Q: What does evGW0@r2SCAN give for K₃PS₃ (R3m)?
A: The calculated smallest direct gap is 5.037 eV.

Task: estimate the DFT-HSE06 result for tetragonal ZrOS (P4/nmm).
Answer: calculated smallest direct gap 1.674 eV

Q: What does DD-r2SCANH give for Zn₂MgS₃ (P3m1) (+1% (0001) biaxial strain, out-of-plane dimension fixed)?
A: The calculated smallest direct gap is 4.073 eV.

Task: estimate the LC-ωPBE result for ScCsGeBr₃Cl₃ (P1) (in the RbScGeBr₃Cl₃ lattice).
Answer: calculated smallest direct gap 9.061 eV

Q: What does DFT-PBEsol give for AlNaSe₂ (C2) (under uniaxial strain of -2.4% in the [010] direction)?
A: The calculated smallest direct gap is 2.804 eV.

Task: estimate the DFT (LDA) result for RbK3Na2Sb2 (P3m1).
Answer: calculated smallest direct gap 0.471 eV

Task: estimate the DD-r2SCANH result for VTlCs₂Se₄ (I4̄2m) (at 0.5 GPa).
Answer: calculated smallest direct gap 2.970 eV

Q: What does DSH give for ordered In₀.₅Al₀.₅N (P3m1) (under uniaxial strain of -0.75% in the [0001] direction)?
A: The calculated smallest direct gap is 2.004 eV.
Measurements on In0.5Al0.5N (alloy, wurtzite, P63mc) find an optical gap of 2.56 eV (film, sputtered on sapphire, degenerate n-type 10^20-10^21 cm-3, Burstein-Moss shifted).

Q: What does r2SCAN-L give for RhFr₂F₅ (P4/mmm) (-3% (001) biaxial strain, out-of-plane dimension fixed)?
A: The calculated smallest direct gap is 0.491 eV.

Task: estimate the DFT-r2SCAN result for Li₃H₂F (Immm).
Answer: calculated smallest direct gap 5.703 eV

Task: estimate the DFT-r2SCAN result for orthorhombic GeS (under uniaxial strain of +1.6% in the [001] direction).
Answer: calculated smallest direct gap 1.357 eV
In the lab, unstrained GeS (Pnma) shows a smallest direct gap of 1.59 eV (single crystal, 295 K, photoreflectance).

Task: estimate the HISS result for InRu₂Nb (Fm3̄m) (remark: doubtful).
Answer: calculated smallest direct gap 1.034 eV

Q: What does DD-RSH-CAM give for SnHf₃O₈ (I4̄2m) (+2.4% (001) biaxial strain)?
A: The calculated smallest direct gap is 6.277 eV.

Q: What does DFT-HSE06 give for GaAl2N2P (Cm)?
A: The calculated smallest direct gap is 0.939 eV.

Q: What does PBEsol0 give for Na₂Cs₂OIBr (I4mm)?
A: The calculated smallest direct gap is 3.401 eV.

Q: What does DFT-r2SCAN give for ordered Sc₀.₂₅In₀.₂₅Ga₀.₅N (P2/m) (under uniaxial strain of +1% in the [001] direction)?
A: The calculated smallest direct gap is 1.380 eV.

Q: What does mBEEF give for Al₄BNAs₄ (R3m) (in the Al₄BNP₄ lattice)?
A: The calculated smallest direct gap is 0.304 eV.

Task: estimate the vdW-DF-cx result for N (C2/c) (under uniaxial strain of +1% in the [001] direction).
Answer: calculated smallest direct gap 7.356 eV
Measurements on N2 (Pa-3) find an optical gap of 8.5 eV (film, 6 K, VUV absorption).

Task: estimate the WC result for tetragonal BaO₂ (-3% axial strain along [100] at fixed cross-section).
Answer: calculated smallest direct gap 2.109 eV

Q: What does r2SCAN50 give for Ga₂MgSe₄ (P4̄2m)?
A: The calculated smallest direct gap is 4.826 eV.
In experiments on Ga2MgSe4 (defect chalcopyrite-like, tetragonal, I-4), the band gap is 2.96 eV (powder, 300 K, UV-Vis-NIR diffuse reflectance).

Q: What does DD-r2SCANH give for ordered BiSbS₀.₅Se₀.₅Te₂ (Cm) (under uniaxial strain of +2% in the [001] direction)?
A: The calculated smallest direct gap is 0.624 eV.

Task: estimate the DD-r2SCANH result for Cd₂CaCs₂Se₄ (C2/m).
Answer: calculated smallest direct gap 3.225 eV

Task: estimate the DD-RSH-CAM result for ordered GeZr₀.₅Ti₀.₅O₄ (Cmm2).
Answer: calculated smallest direct gap 4.976 eV

Q: What does PBE0 give for Al₂GaP₃ (I4̄m2) (at 0.5 GPa)?
A: The calculated smallest direct gap is 3.273 eV.